First-principles data

Ge2SiC in P-4m2, tetragonal (uniaxial strain ∥ [110]: +1.5%) was studied in GFN1-xTB (tight binding), where its density of states within about 0.2 eV of the Fermi energy equals 0.092 states/eV per atom, its ΔE vs. the undeformed cell equals 1.175 meV/atom and its uniaxial normal stress (compression negative) equals 1.435 GPa.

Within HSEsol, TiWS2Te2 in P-6m2 (+1% uniaxial strain along [11-20]) is found to have a max. atomic spin moment m_s of 0.087 μ_B.

CaSr3S4 in P4/mmm was studied in r²SCAN (remark: doubtful), where its electron effective mass m* equals 0.42 m₀.

TaNb2 in Fd-3m, cubic was studied in HSE, where its ΔE_f equals 0.1 eV per atom.

Within GGA-PBEsol, NaMgSb in F-43m, cubic is found to have a volume per atom of 28 Å³/atom. In the lab, NaMgSb (P4/nmm) shows a volume of 27.57 Å³/atom (diffraction).

Ga3AlAs4 in P-4m2 was studied in r²SCAN, where its lattice constant a equals 4.011 Å, its cell parameter along the c axis equals 11.33 Å, its crystal density equals 4.881 g/cm3 and its nearest-neighbor distance averaged over all atoms equals 2.454 Å.

HfNi3Zn4 in I4/mmm, tetragonal was studied in MACE-MPA-0 (machine-learned potential), where its Voigt–Reuss–Hill shear modulus equals 46.20 GPa, its isotropic Young's modulus in the Voigt–Reuss–Hill (VRH) scheme equals 123.7 GPa, its elastic stiffness coefficient c11 equals 224.9 GPa, its elastic stiffness coefficient c12 equals 52.64 GPa, its elastic stiffness coefficient c13 equals 102.6 GPa and its elastic stiffness coefficient c33 equals 183.2 GPa.

Within optPBE-vdW, Ba2ZrSnO6 in Fm-3m (remark: doubtful: the cell and its end members may not have kept one structure) is found to have an energy of mixing ΔE_mix (reference states: BaSnO3 and BaZrO3, both in space group Pm-3m) of -26.71 meV/atom.

Nb2BSb in P63/mmc, hexagonal was studied in r²SCAN, where its crystal density equals 8.008 g/cm3, its nearest-neighbor distance averaged over all atoms equals 2.441 Å, its lattice constant a equals 3.436 Å, its cell parameter along the c axis equals 12.91 Å and its avg. NN distance at the Sb site (6 neighbors) equals 2.862 Å.

InAl2NAs2 in P3m1, trigonal was studied in GGA-PBEsol, where its ΔE_f equals -0.3 eV per atom.

ScTaO4 in I-4m2, tetragonal (uniaxial strain ∥ [001]: -0.75%) was studied in GGA-PBEsol (remark: without LO-TO splitting), where its maximum zone-center phonon frequency (no LO-TO splitting) equals 680 cm⁻¹.

AcAgOSe in P4/nmm, tetragonal was studied in vdW-DF-cx, where its volume per atom equals 21 Å³/atom.